Calculations on cadmium-site thallium (next to 3 S and 1 Te) in monoclinic ZnMgCd2S3Te [Pm] (on 1 of 8 sublattice sites) with HSE06+D3(BJ) (remark: doubtful) yield a calculated largest spacing between adjacent energy levels near the Fermi level of 0.644 eV.

Calculations on a sheet of InGaSe2 [P-3m1] (2 layers) with HSE03 yield a calculated band-gap energy of 1.8 eV.

With PBEsol, we obtain for Cs2TiCl3Br3 [R3m] a calculated band-gap energy of 1.6 eV.

With PBEsol, we obtain for the (1 0 0) face of monoclinic NbWSi4 (niobium tungsten silicide) [C2/m] (12.0 Å slab) a work function of 4.3 eV.

Calculations on W2CoNi [Pmmm] with LDA yield a cell volume per atom of 13 A^3/atom.

Calculations on a 2D slab of CdI2-type FeI2 (2-layer slab) with LDA (VWN) (remark: not the ground state) yield a net spin moment of 1.3 μ_B/atom.

Calculations on the (100) surface of Sc2O3 [C2/m] (5.6 Å film) with PW91 (remark: doubtful: it includes the strain energy of another functional's geometry) yield a surface energy γ of 0.9 J m-2.

Calculations on monoclinic VTiGeSi3 (1 0 0) [C2] (4.2 Å slab) with PET-OMAD-S (machine-learned potential) yield a surface energy γ of 1.7 J m-2.

Calculations on a neutral sulfur vacancy defect (site 1 of 4) in rhombohedral ordered CdS0.8Se0.2 [R3m] (30-atom simulation cell, with respect to the elemental phases) with RPBE (remark: doubtful: it includes the strain energy of another functional's geometry) yield an energy of formation of 2.5 eV.

With r²SCAN, we obtain for CuAl2-type NiZr2 (1 0 1) (4.1 Å slab) a work function of 3.6 eV.

With PBE, we obtain for rhombohedral intermetallic W2Mo5 (0001) [R-3m] (19.0 Å slab) (remark: doubtful: it includes the strain energy of another functional's geometry) a surface energy γ of 3.1 J m-2.

With PBE, we obtain for the (1 1 0) face of orthorhombic Fe3CoB2 (iron cobalt boride) [Fmm2] (7.2 Å slab) a DOS near EF (about ±0.2 eV) of 0.769 states/eV per atom, a spin polarization near EF of -37.75 % and a largest single-site spin moment (m_max) of 2.568 μB.

With PBE, we obtain for cubic intermetallic Ta3Ti [Fm-3m] a density ρ of 13.63 g/cc, a mean nearest-neighbour (NN) spacing of 2.859 Å, an a of 6.602 Å, an average distance between Ta and its 8 nearest neighbours of 2.859 Å and an average distance between Ti and its 8 nearest neighbours of 2.859 Å.

In experiments on bulk Rb3Sb (β, Fm-3m), the band gap is 1.0 eV. With HSE06@PBE, we obtain for hexagonal Rb3Sb (0001) (22.3 Å slab) a calculated Eg^dir of 0.892 eV.

Calculations on a 2D slab of monoclinic NbMoS4 (niobium molybdenum sulfide) [Cm] (2-layer slab) with PBE+D3(BJ) yield a cleavage energy Ecl of 0.6 J m-2.

Experimentally, the (110) surface of GaP (F-43m) has an electron affinity of 3.74 eV ((110) face, photoemission ionisation energy less the band gap). Calculations on the (1 1 0) face of GaP (gallium phosphide) (9.7 Å slab) with PBEsol yield a conduction band minimum below the vacuum level of 4.4 eV.

When FeTe2 (Pnnm) is measured, the volume is 21.44 Å³/atom (diffraction). With SevenNet-0 (machine-learned potential), we obtain for marcasite FeTe2 [Pnnm] a cell volume per atom of 21 A^3/atom.

Calculations on the (0 1 0) face of orthorhombic InGaAlAs3 (indium gallium aluminum arsenide) [Imm2] (8.2 Å slab) with PBE+D3(BJ) (remark: doubtful: it includes the strain energy of another functional's geometry) yield a surface energy γ of 0.8 J m-2.

Calculations on trigonal Zn3Cd3S4Se2 [P3m1] with HSE06@PBE yield a calculated largest spacing between adjacent energy levels near the Fermi level of 1.528 eV and a calculated HOMO-LUMO gap of 1.528 eV.

Calculations on a neutral silicon-on-hafnium antisite defect (site 2 of 3) in trigonal HfSiC2 [P3m1] (36-atom simulation cell, with respect to the elemental phases) with MACE-MPA-0 (machine-learned potential) yield an energy of formation of 0.5 eV.

In the lab, PdSe2 (distorted pyrite-type orthorhombic, Pbca) shows a density of 6.77 g/cm³. Calculations on cubic PdSe2 (palladium selenide) [Pa-3] with PBEsol yield an a of 6.151 Å, a density ρ of 7.545 g/cc, a mean nearest-neighbour (NN) spacing of 2.489 Å and a minimum interatomic distance of 2.449 Å.

With PBE, we obtain for a (110) film of AlAs (about 14 Å thick, with Sb for the outermost As) a valence band maximum below the vacuum level of 4.7 eV.

When bulk SnS1.25Se0.75 (alloy, P-3m1) is measured, the optical gap is 1.71 eV (300 K, piezoreflectance). Calculations on a 2D slab of monoclinic ordered SnS1.25Se0.75 [Pm] (2-layer slab) with PBE+D3(BJ) yield a calculated Eg^dir of 0.953 eV.

Calculations on BiSbTe3 [P2/m] with PBE+D3(BJ) yield a density ρ of 7.166 g/cc, a mean nearest-neighbour (NN) spacing of 3.047 Å, an a of 7.503 Å, a lattice constant b of 4.315 Å, a length of lattice vector c of 10.50 Å and a β (conventional cell) of 103.3 degrees.

With SevenNet-l3i5 (machine-learned potential), we obtain for tetragonal CdInGaSe4 (cadmium indium gallium selenide) [I-4] a C44 of 21.20 GPa, a highest phonon frequency at q = 0 for the cell used in the calculation of 234.2 cm-1, a ΔE_mix vs. I-4 CdGa2Se4 and I-4 CdIn2Se4 of -0.565 meV atom⁻¹, a νH of 0.278, a polycrystalline longitudinal sound velocity of 3.148 km/s and a transverse sound velocity vt of the polycrystalline aggregate of 1.746 km/s.

With PBEsol, we obtain for orthorhombic ordered Cd0.5Zn0.5F2 (1 0 0) [Cmmm] (13.9 Å slab) a valence band maximum below the vacuum level of 8.4 eV.

With PBEsol, we obtain for a 2D slab of ordered Sb2Se1.5Te1.5 (remark: doubtful) a conduction band minimum below the vacuum level of 4.6 eV.

With r²SCAN, we obtain for the (110) surface of TiZrN2 [P4/mmm] (4.4 Å film) a DOS near EF (about ±0.2 eV) of 0.533 states/eV per atom.

Calculations on a 2D slab of GeBi2S2Te2 with HSE03 (remark: doubtful: the step to a band edge, which was taken from another method's bands, may not hold here) yield a calculated largest spacing between adjacent energy levels near the Fermi level of 0.215 eV and a calculated HOMO-LUMO gap of 0.215 eV.

Calculations on As substituting for N in Ti2CN [I41/amd] (1 in 8) with r²SCAN yield a DOS near EF (about ±0.4 eV) of 0.303 states/eV per atom.

With PBEsol, we obtain for the (0 0 1) face of orthorhombic Mn2CoO3 (manganese cobalt oxide) [Immm] (4.5 Å slab) (remark: doubtful) a net spin moment of 2.1 μ_B/atom.

With rev-vdW-DF2, we obtain for a 2D slab of orthorhombic ordered GeSe0.5S0.5 [Pmc21] (2-layer slab) a cleavage energy Ecl of 0.5 J m-2.